Measurements on TiO2 (rutile, P42/mnm) find a mean surface energy of 2.2 J/m² (calorimetry).
Task: estimate the OFR2 result for a (100)-oriented surface of ramsdellite TiO₂ (14.1 Å thin film) (remark: doubtful: it includes the strain energy of another functional's geometry).
Answer: surface energy 0.68 J/m2

Task: estimate the hybrid DFT (HSE06) result for a (001)-oriented surface of monoclinic RbHgBr₃ in C2/m, monoclinic (10.2 Å thin film).
Answer: mean distance to the nearest neighbour 2.785 Å, distance between the film's outermost nuclei 8.059 Å and shortest distance between two atoms 2.556 Å

Task: estimate the DFT (r2SCAN) result for monoclinic MgY₂F₈ in C2/m, monoclinic.
Answer: volume 12.9 Å³/atom

Q: What does DFT (r2SCAN) give for Ti6BP2 in P-62m?
A: The energy of formation is -1.03 eV/atom.

Q: What does vdW-DF2 give for calcium substituting for barium (Ca_Ba) in hexagonal BaZnGa in P6₃/mmc, hexagonal (1 out of 8)?
A: The density of states within about 0.4 eV of the Fermi level is 0.829 states/eV per atom.

Q: What does r²SCAN+D3(BJ) give for a neutral tellurium-on-sulfur antisite (Te_S) (next to 3 Hf) in trigonal HfSnS₂Te₂ in P3m1, trigonal (24-atom supercell)?
A: The density of states within about 0.4 eV of the Fermi level is 0.194 states/eV per atom.

Task: estimate the PET-OMat-S (machine-learned potential) result for a neutral silicon-on-scandium antisite (Si_Sc) in tetragonal Sc₂Pt₄AlSi₃ in P-4m2, tetragonal (vs. pure elements, 40 atoms/cell).
Answer: defect formation energy 3.70 eV

Task: estimate the hybrid DFT (HSE06) result for the (10-10) surface of PdNi2Au3Sn6 in P-3m1 (10.7 Å film).
Answer: density of states within about 0.2 eV of the Fermi level 0.392 states/eV per atom

Task: estimate the DFT-LDA result for the (10-10) surface of Zr2Pd4ZnAl in P-3m1 (11.1 Å film).
Answer: density of states within about 0.2 eV of the Fermi level 0.586 states/eV per atom

Task: estimate the DFT (PBEsol) result for the (10-10) surface of Cd3S2Se in P63mc (10.9 Å film).
Answer: electron affinity 4.51 eV

Q: What does hybrid DFT (HSE06) give for rhombohedral Cd₃HgS₂Se₂ in R3m, rhombohedral?
A: The computed smallest direct gap is 1.114 eV.

Experiment gives undoped Cu2Nb8O21 (C2/m) a band gap of 1.65 eV (powder, UV-vis diffuse reflectance).
Task: estimate the r²SCAN+D3(BJ) result for germanium substituting for oxygen (Ge_O) (site 3 of 8) in monoclinic Cu₂Nb₈O₂₁ in C2/m, monoclinic (1 out of 21).
Answer: computed widest gap near the Fermi level 0.715 eV and computed gap between filled and empty levels 0.715 eV

Q: What does revTPSS give for a 2D sheet of orthorhombic BSe in Fmm2, orthorhombic (N = 3 layers)?
A: The electron affinity is 3.09 eV.

Task: estimate the DFT (r2SCAN) result for boron substituting for carbon (B_C) (site 1 of 2) in monoclinic ZrTi₅C₆ in C2/m, monoclinic (1 out of 18).
Answer: density of states within about 0.4 eV of the Fermi level 0.164 states/eV per atom

Q: What does DFT (PBEsol) give for ScTiIr in Pnma?
A: The energy of formation is -0.76 eV/atom.

Q: What does DFT-LDA give for sulfur substituting for oxygen (S_O) in double perovskite Ba₂MgMoO₆ (1 out of 24) (remark: doubtful: it includes the strain energy of another functional's geometry)?
A: The substitution energy is 4.49 eV.

Q: What does mBEEF give for CoNiAgAl3 in I4/mmm?
A: The volume is 12.8 Å³/atom.

Experimentally, Y2C (R-3m) has a work function of 2.9 eV (polycrystal, photoelectron spectroscopy).
Task: estimate the DFT (r2SCAN) result for a (11-20)-oriented surface of Y₂C electride (7.1 Å thin film).
Answer: work function 2.81 eV

Q: What does DFT (r2SCAN) give for Ru3CoAgAl5 in Cm?
A: The lattice constant a is 14.52 Å, the lattice constant b is 3.100 Å and the lattice constant c is 6.333 Å.

Q: What does DFT-LDA give for a neutral antimony vacancy defect (Vac_Sb) in rhombohedral InSbGeTe₄ in R3m, rhombohedral (28-atom supercell) (remark: doubtful)?
A: The net spin moment of the cell is 0.002 μB and the largest spin moment on one atom is 0.000 μB.

Q: What does DFT (r2SCAN) give for a (001)-oriented surface of cubic Co₅Se₈ in F-43m, cubic (14.5 Å thin film)?
A: The surface energy is 0.43 J/m2.

Q: What does PBEsol+SOC give for hexagonal NpIrSn in P-62m, hexagonal?
A: The density of states within about 0.2 eV of the Fermi level is 1.879 states/eV per atom, the largest spin moment on one atom is 2.985 μB and the largest orbital moment on one atom, in size is 2.987 μB.

Q: What does r²SCAN+SOC give for titanium substituting for vanadium (Ti_V) in orthorhombic HfVGa in Imma, orthorhombic (1 out of 12)?
A: The density of states within about 0.4 eV of the Fermi level is 0.885 states/eV per atom.

Q: What does hybrid DFT (HSE06) give for a neutral zirconium-on-antimony antisite (Zr_Sb) (4-fold site) in tetragonal Zr₃Pt₄Sb₄ in I-42m, tetragonal (33-atom supercell)?
A: The computed widest gap near the Fermi level is 0.806 eV and the computed gap between filled and empty levels is 0.000 eV.